compound, space group, system, theory, remark, result, expt.
LaSc₂S₄I, P4/mmm, with the lattice vectors of LaSc₂S₄Br, PET-MAD-S 1.6 (machine-learned potential), -, Voigt–Reuss–Hill shear modulus 8.75 GPa; Hill-averaged Young's modulus 25.01 GPa; C11 92.12 GPa; C12 61.77 GPa; C13 37.02 GPa; C33 77.75 GPa, -
ordered NbSe₀.₅Te₁.₅, -, nanosheet, LDA, -, electronic DOS in a window of about ±0.2 eV centered on the Fermi energy 0.916 states/eV per atom, -
zinc germanium nitride, P2₁/c, -, MACE-MPA-0 (machine-learned potential), -, volume per atom 12.4 Å³ per atom, ZnGeN2 (Pna21): volume = 11.40 Å³/atom (diffraction)
ordered Ga₀.₅Al₀.₅P, P3m1, "P3m1 configuration, 38% heteroatomic pairs", r2SCAN, -, formation energy per atom -0.62 eV atom⁻¹, -
PdNiGeSi, Pm, under uniaxial strain of +2.4% in the [100] direction, PBE, -, electronic DOS in a window of about ±0.2 eV centered on the Fermi energy 0.298 states/eV per atom, -
ordered Ge₀.₂₅Si₀.₇₅O₂, C2, "uniaxial ε_[100] = -2.4%, ε⊥ = 0", r2SCAN, -, calculated energy gap 5.33 eV, -
FeCoPt, C2/m, (100)-plane biaxial strain: +3%, rSCAN, -, net magnetic moment μ 1.74 μB/atom, -
Rb₂Ca₂Cl₅Br, Cmmm, with the lattice vectors of Cs₂Ca₂Cl₅Br, rev-vdW-DF2, doubtful, hole effective mass (harmonic mean over directions) 1.684 m0, -
InGaAlAs3, P3m1, -, PET-OMAD-S (machine-learned potential), -, B0 60 GPa, -
CoNiO2, P2/m, +0.8% biaxial strain in the (100) plane, rigid-ion Morse (force field), -, volume per atom 9.5 Å³ per atom, -
AgAl, P2₁3, -, PBE, -, density 6.540 g/cc; mean nearest-neighbor separation 2.682 Å; a 5.154 Å; average nearest-neighbor distance at the 7-coordinate Ag site 2.762 Å, -
ZrNbN₂, P4/mmm, (110)-plane biaxial strain: -3.6%, SevenNet-l3i5 (machine-learned potential), -, strain energy per atom 59.24 meV atom⁻¹; half-trace of the in-plane stress tensor (compression negative) -25.21 GPa, -